Computed values

Al$_3$CoO$_{10}$Si$_2$ in Pca2$_1$ by HSE06 => computed VBM–CBM gap 4.21 eV
AsGe in I4$_1$/a by HSE06 => computed VBM–CBM gap 0.17 eV [lab value: AsGe (monoclinic layered, C2/m): band gap 0.8 eV (single crystal, 77 K, scanning tunnelling spectroscopy)]